First-principles data

| Formula | Space group | System | Method | Remark | Result | observed |
|---|---|---|---|---|---|---|
| Si2ON2 | Cmc21 | - | the RPA on formation and cohesion (on r2SCAN's orbitals) | - | formation energy in the random phase approximation -1.77 eV atom⁻¹; RPA cohesive energy 5.96 eV atom⁻¹ | formation enthalpy -925 kJ/mol (sinoite, 298.15 K) |
| orthorhombic RuCsClO3 | Pmc21, #26 | - | the learned potential PET-MAD, at its own relaxed structure and not DFT's | - | equilibrium volume predicted by a machine-learned interatomic potential 20.28 Å^3/atom; formation energy ΔE_f with structures relaxed and evaluated by a machine-learned interatomic potential -1.154 eV atom⁻¹; ML-potential decomposition energy (negative if stable, all structures relaxed with the same potential) 196 meV per atom | - |
| hexagonal yttrium aluminum antimonide (Y3AlSb4) | P63/mmc, #194 | - | r2SCAN+rVV10 | - | density 5.21 g/cm³; energy relative to competing phases 183 meV per atom; energy of cohesion 4.42 eV atom⁻¹; total density of states (TDOS) at E_F 0.07 per eV per atom | - |
| T2-MgAl2C2 | P-3m1 | - | HSE06 | - | calculated VBM–CBM gap 2.50 eV | - |
| tetragonal strontium titanium carbide (Sr8Ti8C9) | P4/nmm, #129 | - | r2SCAN | the magnetic order is undecided | magnetic moment 0.05 μ_B/atom | - |
| tetragonal HfTaOs4Al2 intermetallic | P4/mmm, #123 | (103) face | r2SCAN | - | surface energy γ 3.17 J m-2 | - |
| B2 PdCu | Pm-3m | - | OFR2 | - | E_form -0.11 eV atom⁻¹ | formation enthalpy -25.3 kJ/mol |
| rhombohedral silver zinc iron fluoride (Ag3ZnFe3F14) | R-3m, #166 | - | r2SCAN | - | μ₀M (noncollinearity allowed) 0.00 T; m_net per magnetic atom (spins free to rotate) 0.00 Bohr magnetons | - |
| monoclinic VMg3N2Se2 | P21/c, #14 | - | r2SCAN+rVV10 | - | largest local moment 0.53 Bohr magnetons; magnetic polarization J 0.00 T | - |
| monoclinic tin molybdenum oxide (SnMo2O6) | C2/c, #15 | - | r2SCAN+U+rVV10 | the magnetic order is undecided | largest local moment 0.58 Bohr magnetons; magnetic polarization J 0.21 T; Fermi-level spin polarization magnitude 100 %; E(lowest non-FM order) − E(FM) 3 meV per magnetic atom | - |
| BaPbO3 | Imma | - | r2SCAN | - | density 8.26 g/cm³; energy relative to competing phases -30 meV per atom; energy of cohesion 4.59 eV atom⁻¹ | BaPbO3 (perovskite, Pm-3m): density 8.3 g/cm³ |
| monoclinic lanthanum silver magnesium selenide (La2Ag2MgSe5) | C2/m, #12 | - | r2SCAN+rVV10 | - | magnetic moment 0.00 μ_B/atom | - |